Mg2In6Ga [Immm, No. 71] by r2SCAN → ρ 6.265 g/cm3, mean nearest-neighbour distance 3.155 angstrom, a 4.454 angstrom, lattice parameter b 9.719 angstrom, lattice parameter c 9.885 angstrom, mean separation ⟨d⟩ between magnesium and its 12 closest neighbors 3.227 angstrom
Na7LiO8 [C2/m] by PBEsol → ρ 2.583 g/cm3, mean nearest-neighbour distance 1.952 angstrom, a 17.43 angstrom, lattice parameter b 3.679 angstrom, lattice parameter c 6.373 angstrom, ∠(a, c) of the conventional cell 111.4 deg
Ti5Ni4Pd2Al [Imm2, No. 44] by r2SCAN → ρ 7.129 g/cm3, mean nearest-neighbour distance 2.540 angstrom, a 4.129 angstrom, lattice parameter b 12.04 angstrom, lattice parameter c 6.691 angstrom, mean separation ⟨d⟩ between nickel and its 13 closest neighbors 2.736 angstrom
In3SbTe6 [Pm, No. 6] by r2SCAN+D3(BJ) → ρ 6.410 g/cm3, mean nearest-neighbour distance 2.897 angstrom, a 7.361 angstrom, lattice parameter b 4.267 angstrom, lattice parameter c 10.51 angstrom, ∠(a, c) of the conventional cell 104.8 deg
Mg8S6TeSe [I-42m, No. 121] by HSE06 → ρ 2.539 g/cm3, mean nearest-neighbour distance 2.485 angstrom, a 5.806 angstrom, lattice parameter c 23.02 angstrom, mean separation ⟨d⟩ between selenium and its 4 closest neighbors 2.561 angstrom, mean separation ⟨d⟩ between tellurium and its 4 closest neighbors 2.716 angstrom
Ti2Mo2Se7Te [Pm, No. 6] by r2SCAN+rVV10 → ρ 6.137 g/cm3, mean nearest-neighbour distance 2.552 angstrom, a 5.969 angstrom, lattice parameter b 3.450 angstrom, lattice parameter c 12.72 angstrom, ∠(a, c) of the conventional cell 90.02 deg
Y4Cu4O4Se3S [I4mm, No. 107] by HSE06 → ρ 6.046 g/cm3, mean nearest-neighbour distance 2.336 angstrom, a 5.462 angstrom, lattice parameter c 17.36 angstrom, mean separation ⟨d⟩ between selenium and its 4 closest neighbors 2.520 angstrom, mean separation ⟨d⟩ between sulfur and its 4 closest neighbors 2.404 angstrom
Zr2VSe6 [C2/m, No. 12] by r2SCAN+D3(BJ) → ρ 5.324 g/cm3, mean nearest-neighbour distance 2.598 angstrom, lattice parameter b 3.688 angstrom, ∠(a, c) of the conventional cell 106.3 deg, mean separation ⟨d⟩ between zirconium and its 6 closest neighbors 2.672 angstrom
Hf2ZrNi2Pd2As4 [Fmm2, No. 42] by HSE06 → ρ 8.768 g/cm3, mean nearest-neighbour distance 2.506 angstrom, a 8.265 angstrom, lattice parameter b 8.337 angstrom, lattice parameter c 11.85 angstrom, mean separation ⟨d⟩ between nickel and its 7 closest neighbors 2.502 angstrom
Hf3ZrSe8 [R-3m, No. 166] by r2SCAN+D3(BJ) → ρ 6.741 g/cm3, mean nearest-neighbour distance 2.665 angstrom, a 7.515 angstrom, lattice parameter c 19.01 angstrom, mean separation ⟨d⟩ between zirconium and its 6 closest neighbors 2.687 angstrom, mean separation ⟨d⟩ between hafnium and its 6 closest neighbors 2.664 angstrom
BaSr2LaIn4 [I4/mmm, No. 139] by r2SCAN → ρ 5.536 g/cm3, mean nearest-neighbour distance 3.482 angstrom, a 5.786 angstrom, lattice parameter c 32.64 angstrom, mean separation ⟨d⟩ between strontium and its 8 closest neighbors 3.563 angstrom, mean separation ⟨d⟩ between barium and its 8 closest neighbors 3.631 angstrom
Li3Hg2In3SeS7 [P1, No. 1] by HSE06 → ρ 4.627 g/cm3, mean nearest-neighbour distance 2.471 angstrom, a 5.795 angstrom, lattice parameter b 5.816 angstrom, lattice parameter c 11.39 angstrom, mean separation ⟨d⟩ between selenium and its 4 closest neighbors 2.563 angstrom
ZrTi2Nb3Ni9 [P1, No. 1] by r2SCAN → ρ 8.236 g/cm3, mean nearest-neighbour distance 2.498 angstrom, a 5.971 angstrom, lattice parameter b 5.984 angstrom, lattice parameter c 7.015 angstrom, mean separation ⟨d⟩ between niobium and its 12 closest neighbors 2.684 angstrom
HfZr5C2P2 [Amm2, No. 38] by r2SCAN → ρ 7.238 g/cm3, mean nearest-neighbour distance 2.363 angstrom, a 8.623 angstrom, lattice parameter b 3.469 angstrom, lattice parameter c 11.05 angstrom, mean separation ⟨d⟩ between zirconium and its 2 closest neighbors 2.320 angstrom
Tl3AsO4 [P63] by HSE06 → ρ 6.580 g/cm3, mean nearest-neighbour distance 2.003 angstrom, a 9.113 angstrom, lattice parameter c 5.278 angstrom, mean separation ⟨d⟩ between arsenic and its 4 closest neighbors 1.701 angstrom [lab value: a = 8.526, c = 5.238 Å (single crystal, 298 K, single-crystal X-ray diffraction)]
Mg2Al3GaO8 [Cm, No. 8] by r2SCAN → ρ 4.040 g/cm3, mean nearest-neighbour distance 1.869 angstrom, a 9.971 angstrom, lattice parameter b 5.730 angstrom, lattice parameter c 5.753 angstrom, ∠(a, c) of the conventional cell 125.1 deg
SrPbGe [Pnma] by r2SCAN → ρ 6.864 g/cm3, mean nearest-neighbour distance 3.087 angstrom, a 7.736 angstrom, lattice parameter b 4.631 angstrom, lattice parameter c 9.925 angstrom, mean separation ⟨d⟩ between germanium and its 9 closest neighbors 3.262 angstrom
MgZnIn2As2Se2 [Pm, No. 6] by HSE06 → ρ 4.857 g/cm3, mean nearest-neighbour distance 2.548 angstrom, mean separation ⟨d⟩ between zinc and its 4 closest neighbors 2.535 angstrom, mean separation ⟨d⟩ between magnesium and its 4 closest neighbors 2.601 angstrom
Au12Zn3Cu [Im-3m, No. 229] by r2SCAN → ρ 16.44 g/cm3, mean nearest-neighbour distance 2.855 angstrom, a 8.093 angstrom, mean separation ⟨d⟩ between copper and its 12 closest neighbors 2.854 angstrom, mean separation ⟨d⟩ between zinc and its 12 closest neighbors 2.864 angstrom
La2IrRh2Hg [C2/m] by r2SCAN → ρ 12.05 g/cm3, mean nearest-neighbour distance 2.861 angstrom, a 9.258 angstrom, lattice parameter b 5.666 angstrom, lattice parameter c 5.466 angstrom, ∠(a, c) of the conventional cell 122.6 deg
CoPd7Pt [Imm2] by PBEsol → ρ 12.96 g/cm3, mean nearest-neighbour distance 2.676 angstrom, a 3.831 angstrom, lattice parameter b 8.171 angstrom, lattice parameter c 8.178 angstrom, mean separation ⟨d⟩ between platinum and its 12 closest neighbors 2.731 angstrom
K2PtSe2 [C2/m] by HSE06 → ρ 5.221 g/cm3, mean nearest-neighbour distance 2.838 angstrom, mean separation ⟨d⟩ between selenium and its 2 closest neighbors 2.482 angstrom
KLiNb2O6 [R3] by PBEsol → ρ 4.390 g/cm3, mean nearest-neighbour distance 1.982 angstrom, a 5.548 angstrom, lattice parameter c 13.96 angstrom, mean separation ⟨d⟩ between lithium and its 6 closest neighbors 2.363 angstrom, mean separation ⟨d⟩ between potassium and its 6 closest neighbors 2.691 angstrom
Pt2InGa3 [Pn-3m, No. 224] by r2SCAN → ρ 10.60 g/cm3, mean nearest-neighbour distance 2.629 angstrom, a 6.072 angstrom, mean separation ⟨d⟩ between indium and its 4 closest neighbors 2.629 angstrom, mean separation ⟨d⟩ between gallium and its 4 closest neighbors 2.629 angstrom
Sr2Pb2S2TeSe [Pm, No. 6] by HSE06 → ρ 5.919 g/cm3, mean nearest-neighbour distance 3.037 angstrom, mean separation ⟨d⟩ between selenium and its 6 closest neighbors 3.156 angstrom, mean separation ⟨d⟩ between tellurium and its 6 closest neighbors 3.218 angstrom
LaAlO3 [Imma, No. 74] by r2SCAN → ρ 6.530 g/cm3, mean nearest-neighbour distance 2.020 angstrom, a 5.355 angstrom, lattice parameter b 7.565 angstrom, lattice parameter c 5.370 angstrom, mean separation ⟨d⟩ between aluminum and its 6 closest neighbors 1.901 angstrom [lab value: LaAlO3 (rhombohedral perovskite, R-3c): density 6.51 g/cm³]
In3GaAs4 [Pm-3m, No. 221] by r2SCAN → ρ 6.718 g/cm3, mean nearest-neighbour distance 2.804 angstrom, a 5.609 angstrom, mean separation ⟨d⟩ between indium and its 6 closest neighbors 2.804 angstrom, mean separation ⟨d⟩ between gallium and its 6 closest neighbors 2.804 angstrom
K2PdZnCdCl8 [Cm, No. 8] by PBEsol → ρ 3.282 g/cm3, mean nearest-neighbour distance 2.422 angstrom, a 11.16 angstrom, lattice parameter b 6.579 angstrom, lattice parameter c 9.359 angstrom, ∠(a, c) of the conventional cell 107.9 deg
Cs4Mg2Pb2As3P [Fmm2, No. 42] by r2SCAN → ρ 5.001 g/cm3, mean nearest-neighbour distance 3.149 angstrom, a 9.911 angstrom, lattice parameter b 10.27 angstrom, lattice parameter c 16.32 angstrom, mean separation ⟨d⟩ between phosphorus and its 4 closest neighbors 2.795 angstrom
CaNi2AlGa [F222] by PBEsol → ρ 5.212 g/cm3, mean nearest-neighbour distance 2.513 angstrom, mean separation ⟨d⟩ between gallium and its 4 closest neighbors 2.422 angstrom, mean separation ⟨d⟩ between aluminum and its 4 closest neighbors 2.422 angstrom
Sc3RuGa2Al2Zn [Amm2, No. 38] by r2SCAN → ρ 5.222 g/cm3, mean nearest-neighbour distance 2.620 angstrom, a 4.157 angstrom, lattice parameter b 11.46 angstrom, lattice parameter c 6.607 angstrom, mean separation ⟨d⟩ between aluminum and its 6 closest neighbors 2.622 angstrom
Li4SnO4 [Cmcm, No. 63] by PBEsol → ρ 3.700 g/cm3, mean nearest-neighbour distance 1.946 angstrom, a 8.163 angstrom, lattice parameter b 7.276 angstrom, lattice parameter c 6.362 angstrom, mean separation ⟨d⟩ between tin and its 4 closest neighbors 1.975 angstrom